Calculated properties

When tetragonal FrK₂NbO₄ (I4̄2m) (+3% shear strain between [110] and [001]) is calculated with B3PW91, the calculated minimum direct band gap is 5.500 eV.
When tetragonal Ga₂Se₂Te (I4₁md) (+1.5% biaxial strain in the (001) plane, other dimensions held) is calculated with evGW0@r²SCAN, the calculated minimum direct band gap is 3.180 eV.
When N (P42/mnm) is calculated with LAK, the calculated minimum direct band gap is 7.778 eV. As measured, N2 (Pa-3) has an optical gap of 8.5 eV (film, 6 K, VUV absorption).
When Na2H2Te (C2/c) is calculated with GW (G0W0@r²SCAN), the calculated minimum direct band gap is 4.763 eV.
When monoclinic CsAsH (C2/m) is calculated with HSE06, the calculated minimum direct band gap is 1.508 eV and the mh* (harmonic average over directions) is 0.566 m_e.
When monoclinic Pb₂Sn₃O₈ (C2/m) is calculated with revTPSS, the calculated minimum direct band gap is 2.257 eV.
We ran HSE06 on monoclinic MgSn₅Se₆ (C2/m) and found that its calculated minimum direct band gap is 0.561 eV.
When rhombohedral HgP₂ (R3m) is calculated with rSCAN, the calculated minimum direct band gap is 0.826 eV.
We ran HSE06 on IrAuS4 (P2/m) (+1.5% biaxial strain in the (001) plane) and found that its calculated minimum direct band gap is 1.647 eV, its mh* (harmonic average over directions) is 0.684 m_e, its energy difference ΔE with respect to the unstrained lattice is 5.485 meV per atom and its half-trace of the in-plane stress tensor (compression negative) is 3.033 GPa.
When antiperovskite Sr3SnO (Pm-3m) (+4.5% shear strain between [110] and [001]) is calculated with mBJ (remark: doubtful: the gap is so narrow that the bands may be crossed or inverted), the calculated minimum direct band gap is 0.093 eV.
When rhombohedral C₃H₁₂AlN (R3m) (at 2 GPa) is calculated with HISS, the calculated minimum direct band gap is 7.438 eV.
We ran HSE06 on monoclinic MgZnO₂ (C2/m) (at 4 GPa) and found that its calculated minimum direct band gap is 4.204 eV. In the lab, MgZnO2 (alloy, P63mc) shows a band gap of 4.5 eV (film).